PBEsol gives YGaN2 (#122) a volume per atom of 13.0 Å^3/atom.

r2SCAN predicts that GaAl2BN4 (#82) (-3% biaxial strain in (001), no Poisson relaxation) has a calculated direct band gap of 3.805 eV.

r2SCAN predicts that Cd5S3Se2 (I-4m2) has a volume per atom of 26.7 Å^3/atom.

r2SCAN predicts that ordered MgTe0.25Se0.75 (#221) ((111) in-plane biaxial strain of -1%) (remark: without LO-TO splitting) has a top zone-centre optical mode of 280 1/cm.

PBEsol gives Na2AgAsTe4 (#82) a formation enthalpy of -0.26 eV per atom.

r2SCAN predicts that Y6In2O (Fm-3m) has a N(E) within ~0.2 eV of EF of 0.930 states/eV per atom, an arithmetic mean of the Voigt and Reuss shear moduli of 34.37 GPa, a Young's modulus E in the Hill approximation of 87.60 GPa, a stiffness matrix element C11 of 100.0 GPa, a stiffness matrix element C12 of 47.02 GPa and a stiffness matrix element C44 of 40.89 GPa.

PBEsol gives Ti2NSb (#160) a N(E) within ~0.2 eV of EF of 0.523 states/eV per atom, an average Fermi velocity of 4.601 10⁵ m/s, an arithmetic mean of the Voigt and Reuss shear moduli of 71.72 GPa, a Young's modulus E in the Hill approximation of 186.9 GPa, a stiffness matrix element C11 of 241.6 GPa and a stiffness matrix element C12 of 142.6 GPa.

HSE06+BSE predicts that GaVO4 (#82) has an electron–hole binding energy of the lowest direct excitonic state of 2.631 eV, an EX (lowest bright state) of 3.083 eV and a refractive index n at 589 nm with electron-hole interaction of 1.805.

HSE06 gives Au3Ag2In (#187) a volume per atom of 18.5 Å^3/atom.

PET-MAD-S 1.6 (machine-learned potential) predicts that orthorhombic LaInO3 (#62) (uniaxial strain ∥ [100]: -1.5%) has a volume per atom of 14.0 Å^3/atom. In experiments on unstrained LaInO3 (Pnma), the volume is 13.97 Å³/atom (295 K, diffraction).

r2SCAN+rVV10 gives PbClI (#62) (remark: without LO-TO splitting) a top zone-centre optical mode of 186 1/cm.

PBEsol predicts that Zn2CdAl2 (#139) (in the Zn2InAl2 lattice) has a ρ0λ along c of 8.925 10⁻¹⁶ Ω m².

r2SCAN predicts that In2B3As2Sb3 (#44) (remark: without LO-TO splitting) has a top zone-centre optical mode of 559 1/cm.

r2SCAN+SOC predicts that Sn2ZnN (P63/mmc) (remark: doubtful) has a N(E) within ~0.2 eV of EF of 0.366 states/eV per atom.

optB86b-vdW gives NbSiC (#129) a volume per atom of 12.1 Å^3/atom.

r2SCAN+SOC predicts that TiTa2V3C3 (#156) has a formation enthalpy of -0.62 eV per atom.